cristobalite-type AlPO4 in I-4
functional: GW (G0W0@PBE)
theoretical band gap: 8.86 eV
measured: AlPO4 (phase not stated): optical gap = 8.1 eV

LuScSi2O7 in C2
functional: mBJ
theoretical band gap: 5.96 eV

BrClLiNa in R3m, [0001] axis strained uniaxially by -0.75%
functional: HSE06@PBE
theoretical band gap: 5.63 eV

PdNi3GeSi3 in Pm, -1.5% biaxial strain in the (100) plane
functional: PBE
theoretical band gap: 0.00 eV

c-HfO2
functional: PBEsol0
theoretical band gap: 6.13 eV
measured: HfO2 (phase not stated): band gap = 6.0 eV (gate dielectric)

c-BP
functional: PBEsol0
theoretical band gap: 2.61 eV
measured: band gap = 2.0 eV (300 K)

NbS10Ta3 in Pmm2
functional: PBEsol
theoretical band gap: 0.00 eV

Hf2S3Se3Zr, 2D form, +2% uniaxial strain along the shortest lattice vector
functional: HSE06@PBE
theoretical band gap: 1.66 eV

ClScTe, 2D form, +1% uniaxial strain along the shortest lattice vector
functional: r²SCAN+rVV10
theoretical band gap: 2.32 eV

Al2BaHfO6 in Imm2
functional: HSE06@PBE
theoretical band gap: 5.68 eV

SnZrO3 in Pm-3m
functional: HSE06@PBE
theoretical band gap: 2.74 eV

NbS2 in P63mc
functional: PBE+D3(BJ)
theoretical band gap: 0.00 eV
measured: NbS2 (P63/mmc): band gap = 0 eV (a metal, no gap)

AlN2Sc in P-4m2
functional: HSE03
theoretical band gap: 3.14 eV

S2Sc2Se in I-4m2
functional: GW (G0W0@PBE)
theoretical band gap: 1.54 eV

MgS4Sc2 in Fd-3m, (001) plane strained biaxially by +1.5%
functional: PBEsol
theoretical band gap: 1.43 eV
measured: unstrained MgS4Sc2 (Fd-3m): band gap = 3.0 eV (powder, 300 K, optical)

layered perovskite F4K2Ni
functional: LDA+U
theoretical band gap: 4.36 eV

BiCuS2 in R3m
functional: PBEsol
theoretical band gap: 0.00 eV
measured: BiCuS2 (Pnma): band gap = 1.65 eV

BaSrZrHfO6 in Pmmm, at 5 GPa
functional: PBE0@PBE
theoretical band gap: 6.02 eV

InGa5P3As3 in P3m1
functional: HSE06@PBE
theoretical band gap: 1.20 eV

S7SeW4 in P3m1, [1-100] axis strained uniaxially by +2.4%
functional: PBE0@PBE
theoretical band gap: 1.79 eV

wurtzite InSb
functional: PBEsol0
theoretical band gap: 0.62 eV
measured: InSb (cubic, F-43m): band gap = 0.18 eV (300 K)

NZr in P63/mmc, initially P63/mmc
functional: PBEsol
theoretical band gap: 0.00 eV
measured: NZr (Fm-3m): band gap = 0 eV (a metal, no gap)

Al5As6In in Pmm2
functional: optB88-vdW
theoretical band gap: 1.30 eV

CdSe4Y2 in P3m1, P3m1 ordered phase, 25% dissimilar pairs
functional: RPBE
theoretical band gap: 0.00 eV